Calculated properties

tetragonal TaTiNb4Si4 (space group P4/m), +1% biaxial strain in the (001) plane; DFT-HSE06; atomic volume 15.7 Å³ per atom
BaSrCa2P2O (space group I4mm), -1% uniaxial strain along [001]; DFT (LDA); atomic volume 23.1 Å³ per atom
WTiSe3Te (space group P3m1), -3% biaxial strain in the (0001) plane; r2SCAN+D3(BJ); atomic volume 21.3 Å³ per atom
hexagonal BaCaSbH (space group P-6m2); B1WC; atomic volume 27.4 Å³ per atom
ZrSnPt6 (space group Fm-3m); DFT-PBEsol; atomic volume 16.0 Å³ per atom
RuAl3 (space group P-3m1); PET-OMat-S (machine-learned potential); atomic volume 15.5 Å³ per atom
Na2ThBrCl5 (space group Cm); r2SCAN+D3(BJ)-ATM; atomic volume 29.5 Å³ per atom
tetragonal Ti3Co2Cu (space group P4/mmm); optPBE-vdW (remark: doubtful); atomic volume 13.7 Å³ per atom
SrMn2As2 (space group I4/mmm), at 0.5 GPa; SevenNet-l3i5 (machine-learned potential); atomic volume 19.1 Å³ per atom
TiPt2In (space group Fm-3m); DFT-r2SCAN; atomic volume 16.7 Å³ per atom
cubic Ba3InO (space group Pm-3m); DFT-r2SCAN; atomic volume 33.3 Å³ per atom
hexagonal RbScO2 (space group P63/mmc), at 4.5 GPa; r2SCAN+D3(BJ)-ATM; atomic volume 14.0 Å³ per atom; vs experiment: RbScO2 (P63/mmc) at ambient pressure: volume 14.63 Å³/atom (diffraction)
cubic In7AlSb8 (space group F-43m); DFT-PBEsol; atomic volume 33.9 Å³ per atom
chalcopyrite silver aluminum selenide, at 2 GPa; MACE-MPA-0 (machine-learned potential); atomic volume 24.5 Å³ per atom; vs experiment: AgAlSe2 (I-42d) at ambient pressure: volume 23.83 Å³/atom (diffraction)
monoclinic InGaAl4N3P3 (space group Cm), +3% uniaxial strain along [100]; DFT-HSE06; atomic volume 16.0 Å³ per atom
AsTe (space group I4/mmm); HSEsol; atomic volume 26.1 Å³ per atom
4H-zinc sulfide (space group P63mc), +1% uniaxial strain along [11-20]; DFT-r2SCAN; atomic volume 19.7 Å³ per atom; vs experiment: unstrained ZnS (4-layer polytype, P63mc): volume 19.81 Å³/atom (diffraction)
CsCa2TaO5 (space group Immm); DFT-r2SCAN; atomic volume 15.0 Å³ per atom
OsSi4P4 (space group P1); PET-OMAD-S (machine-learned potential); atomic volume 16.7 Å³ per atom
rhombohedral VB3 (space group R-3m); optB88-vdW; atomic volume 8.5 Å³ per atom
TiNbWN3 (space group P-6); DFT-PBEsol; atomic volume 10.0 Å³ per atom
rhombohedral CsBiS2 (space group R-3m); DFT-PBEsol; atomic volume 29.7 Å³ per atom
monoclinic Au2CS3 (space group P21/m); HSE06+D3(BJ); atomic volume 19.7 Å³ per atom
WZ indium arsenide, -0.8% uniaxial strain along [0001]; SCAN0; atomic volume 27.5 Å³ per atom; vs experiment: unstrained InAs (F-43m): volume 27.79 Å³/atom (diffraction)